Within r²SCAN, RbBi2F7 [P1] is found to have a calculated band gap of 4.94 eV.

AgFeCrF7 [Cc, #9] was studied in r²SCAN+rVV10, where its calculated band gap equals 1.31 eV.

KTaSe3 [Pna2_1, #33] was studied in HSE06, where its calculated band gap equals 0.20 eV.

LiPO3 [Pbcn, #60] was studied in r²SCAN, where its calculated band gap equals 6.90 eV.

KZn2(BO3)Cl2 [R32] was studied in HSE06, where its calculated band gap equals 5.53 eV. In experiments on it, the optical gap is 6.42 eV (UV absorption edge).

Mg2PdH [I4/mcm, #140] was studied in PBE, where its calculated band gap equals 0.00 eV.

Within HSE06, PbF4 [I4_1/amd, #141] is found to have a calculated band gap of 3.53 eV.

Within PBE, Mn2CrSi [Fm-3m, #225] is found to have a calculated band gap of 0.00 eV.

CsAgF2 [R-3m, #166] was studied in HSE06, where its calculated band gap equals 4.43 eV.

Within HSE06, RbNaV2O6 [C2/c] is found to have a calculated band gap of 4.86 eV.

wadsleyite (Mg2SiO4) was studied in GW (G₀W₀@r²SCAN), where its calculated band gap equals 8.36 eV. As measured, Mg2SiO4 (forsterite, Pnma) has a band gap of 8.7 eV (300 K, normal-incidence specular reflectance).

BaSrMn4As4 [P4/mmm] was studied in r²SCAN, where its calculated band gap equals 0.55 eV.

Within r²SCAN+rVV10, beta-tin-type InSb [I-4m2, #119] is found to have a calculated band gap of 0.00 eV. Measurements on InSb (zincblende, F-43m) find a band gap of 0.17 eV (300 K).

Within HSEsol, ordered Ba0.5Sr0.5I2 [I4_1/amd, #141] is found to have a calculated band gap of 3.99 eV.

Within PBEsol, Pb6Te5I2 [C2/m] is found to have a calculated band gap of 0.84 eV.

Within HSEsol, Li4BaTe3 [P4/mmm, #123] is found to have a calculated band gap of 2.04 eV.

Within r²SCAN+D4, Si3H3OBr7·H2O [P1] is found to have a calculated band gap of 4.74 eV.

Within HSE06 with spin-orbit coupling, MgAl2Se4 [R-3m, #166] is found to have a calculated band gap of 2.02 eV.

BaNi2GeP [Pnma, #62] was studied in HSE06, where its calculated band gap equals 0.00 eV.

Within HSE06, Li5CuO3 [Immm, #71] is found to have a calculated band gap of 4.04 eV.

Within r²SCAN+U, Li2MnO2F [C2/m, #12] is found to have a calculated band gap of 2.03 eV.

La3LuZn3Ta2O14 [P321] was studied in HSE06, where its calculated band gap equals 5.05 eV.

Within HSE06, KNaSO4 [P-3m1, #164] is found to have a calculated band gap of 7.19 eV.

SrBeSi2N4 [P-62c, #190] was studied in an optimally tuned hybrid with spin-orbit coupling, where its calculated band gap equals 4.91 eV.

GdGaAl [Pnma, #62] was studied in r²SCAN, where its calculated band gap equals 0.00 eV.

Within HSE06, CaPt [P6_3/mmc, #194] is found to have a calculated band gap of 0.00 eV.

Within HSE06, BaSiF6 [R-3m, #166] is found to have a calculated band gap of 10.30 eV.

Within PBE, Rb4Li2Y3H11 [I4mm, #107] is found to have a calculated band gap of 0.00 eV.

Within HSE06, Li2MgTiO4 [P4_122, #91] is found to have a calculated band gap of 5.02 eV.

Tl2PdCl6 [Fm-3m, #225] was studied in r²SCAN, where its calculated band gap equals 1.21 eV.

Cs2TlBiF6 [Fm-3m, #225] was studied in HSE06, where its calculated band gap equals 4.10 eV.

antiperovskite Sm3SnC was studied in r²SCAN (remark: 4f levels left out), where its calculated band gap equals 0.00 eV.